Simulation summary

[GGA-PBEsol] Al5BN3P3 (Cm), at 3 GPa: cell volume per atom = 13 Å^3/atom
[PET-OMat-S (machine-learned potential)] ε-FeSi-type nickel monosilicide, +1% isotropic strain within the (001) plane: cell volume per atom = 11 Å^3/atom; vs experiment: unstrained NiSi (Pnma): volume = 12.10 Å³/atom (diffraction)
[PET-OMat-S+D3(BJ) (machine-learned potential)] Lu2MnS4 (Fd-3m), +1% uniaxial strain along [110]: cell volume per atom = 22 Å^3/atom; vs experiment: unstrained Lu2MnS4 (Fd-3m): volume = 23.26 Å³/atom (diffraction)
[MACE-MPA-0 (machine-learned potential)] trigonal MgCd₃Te₄ (#156), ε_[112̄0] = +3%, uniaxial: cell volume per atom = 37 Å^3/atom
[GGA-PBEsol] monoclinic GeC₃O₈ (#5): cell volume per atom = 9 Å^3/atom
[PET-OMat-S (machine-learned potential)] cubic perovskite barium titanate: cell volume per atom = 13 Å^3/atom; vs experiment: volume = 12.89 Å³/atom (diffraction)
[r²SCAN] YSc5N6 (Pmmm), -0.8% biaxial strain in the (001) plane: cell volume per atom = 12 Å^3/atom
[GFN1-xTB (tight binding)] rhombohedral In₃Ga₄P₇ (#160), -4.5% isotropic strain within the (0001) plane: cell volume per atom = 22 Å^3/atom